First-principles data

Within LDA, HgCd₄SeTe₄ in No. 160 is found to have a calculated energy gap of 0.0 eV. SrSnP₂O₈ in No. 12 was studied in PBEsol, where its volume equals 13 Å³ per atom. Experimentally, SrSnP2O8 (C2/c) has a volume of 13.23 Å³/atom (293 K, diffraction). Na3Sr3P2Sb in P-62m was studied in PET-OMat-S (machine-learned potential), where its lowest zone-center optical phonon frequency (negative if imaginary) equals 71.28 cm-1. Within PET-OMat-S (machine-learned potential), beta-ZrSi in Cmcm (+2.4% uniaxial strain along [010]) is found to have a volume of 18 Å³ per atom. In experiments on unstrained ZrSi (Cmcm), the volume is 17.49 Å³/atom (diffraction). Within PBEsol, AuSbSe₂ in No. 166 is found to have a formation energy of 0.0 eV/atom. Y₂CuSn in No. 123 was studied in PBEsol, where its orientationally averaged ρλ figure of merit equals 15.16 10⁻¹⁶ Ω m², its in-plane ρλ product equals 13.99 10⁻¹⁶ Ω m², its out-of-plane (c-axis) ρλ product equals 18.20 10⁻¹⁶ Ω m², its ν_VRH equals 0.326, its aggregate compressional wave velocity V_P equals 4.121 km s⁻¹ and its v_t (polycrystal) equals 2.095 km s⁻¹. Within BEEF-vdW, BaCaOS in No. 186 is found to have a lowest zone-center optical phonon frequency (negative if imaginary) of 48.91 cm-1. Within r²SCAN+rVV10, SnSi₃ in No. 44 (-0.8% [001] uniaxial strain) is found to have an elastic strain energy of 0.636 meV per atom and a stress along the uniaxial loading direction (positive for tension) of -1.097 GPa. YCu₂In in No. 225 (constrained to the HfCu₂In lattice) was studied in r2SCAN, where its DOS near E_F (about ±0.2 eV) equals 0.286 states/eV per atom, its mean Fermi speed equals 7.303 10⁵ m/s, its polarization-averaged intraband plasma energy equals 5.131 eV and its orientationally averaged ρλ figure of merit equals 14.23 10⁻¹⁶ Ω m². V₂TiMoSi₄ in No. 6 was studied in PBEsol, where its formation energy equals -0.5 eV/atom. Ca₃SeO₆ in No. 148 was studied in r2SCAN, where its hole conductivity effective mass (directional harmonic mean) equals 2.312 m_0. Within MACE-MPA-0 (machine-learned potential), Rb₂SrCdCl₆ in No. 225 (remark: without LO-TO splitting) is found to have a highest-frequency Γ mode without LO–TO splitting of 272 cm-1. MgScHf in No. 107 was studied in HSE06, where its DOS near E_F (about ±0.2 eV) equals 0.414 states/eV per atom and its mean Fermi speed equals 4.531 10⁵ m/s. Within r2SCAN, Sr2IrPtN2 in Pmmm is found to have a DOS near E_F (about ±0.4 eV) of 0.281 states/eV per atom. Within SevenNet-0 (machine-learned potential), TaMoC₂ in No. 160 is found to have a formation energy of -0.3 eV/atom. Ta2Ti3C2N3 in P3m1 (on the lattice of Ta2Mo3C2N3) was studied in PBEsol+DMFT, where its maximum long-time d-shell magnetic moment in the paramagnetic phase equals 0.231 μ_B, its largest instantaneous d-shell moment m_inst equals 1.456 μ_B and its quasiparticle mass enhancement factor m*/m_b equals 1.176.